DFT results

Crystal; Space group; System; Functional; Result; expt.
ScPb2SbO6; Fm-3m; -; DFT-PBE; V/N 13.7 A^3/atom; -
TlInN2; #8; sheared by +1.5% between the [001] and [010] axes; AM05; "strain energy 0.524 meV atom⁻¹; τ 0.680 GPa"; -
SrAl2Si2; #164; at a pressure of 3 GPa; LAK; computed bandgap energy 0.00 eV; -
Ti2NbN3; #71; -; DFT-PBE; mean density of states in a window of roughly ±0.2 eV centred on E_F 0.442 states/eV per atom; -
AlN; #194; -; DFT (LDA); computed smallest direct gap 2.603 eV; AlN (F-43m): smallest direct gap 5.93 eV (film, spectroscopic ellipsometry)
Mo3ReS8; #25; +1% strain applied along the [100] axis; PBE+D3(BJ); "longest Mo bond length in the first coordination shell 2.434 Å; average transverse strain -0.228 %"; -
InAlPSb; #156; -; DFT-PBEsol; V/N 27.2 A^3/atom; -
wurtzite HgTe; #186; (11-20)-plane biaxial strain: -1.5%; DFT (LDA); (11-20) out-of-plane strain 1.703 %; -
L11 NiCu; #166; +3% axial strain along [0001] at fixed cross-section; DFT-PBEsol; "mean nearest-neighbour distance 2.473 Å; shortest center-to-vertex distance in the Ni coordination polyhedron 2.473 Å; longest Ni bond length in the first coordination shell 2.535 Å"; -
TiN; -; -; DFT (LDA); "mean density of states in a window of roughly ±0.2 eV centred on E_F 0.384 states/eV per atom; average electron speed at the Fermi level 7.557 10⁵ m/s; Voigt–Reuss–Hill shear modulus 213.7 GPa; aggregate Young's modulus Y (VRH) 525.9 GPa; C11 694.0 GPa; C12 141.1 GPa"; shear modulus 192 GPa (cubic), Young's modulus 450 GPa (298 K), C11 625 GPa (cubic), C12 171 GPa (cubic)
NbAs2; #12; relaxed from C2; PET-OMat-S (machine-learned potential); energy per atom referenced to the C2/m structure 0.00 meV atom⁻¹; -
h-MgO; -; -; DFT-PBE; "density 2.940 g cm⁻³; mean nearest-neighbour distance 2.033 Å; unit-cell edge length a 3.522 Å; lattice parameter c 4.237 Å; shortest distance between magnesium and a neighbouring atom 2.033 Å"; MgO (periclase, cubic, Fm-3m): density 3.6 g/cm³
FeBiAsS; #129; -; SevenNet-l3i5 (machine-learned potential); lowest optical phonon frequency at Γ (imaginary shown as negative) 38.71 cm^-1; -
Ti5SiN8; F-43m; -1% biaxial strain in the (001) plane; DFT-PBEsol; electron effective mass m* 0.23 m_0; -
NiPdGe2; Pmn21; -3% biaxial strain in the (001) plane; DFT-r2SCAN; "mean density of states in a window of roughly ±0.2 eV centred on E_F 0.330 states/eV per atom; strain energy 19.12 meV atom⁻¹; half-trace of the in-plane stress tensor (compression negative) -6.859 GPa"; -
HfZr2CrN4; #12; -; SCAN; magnetization M 0.28 μB per atom; -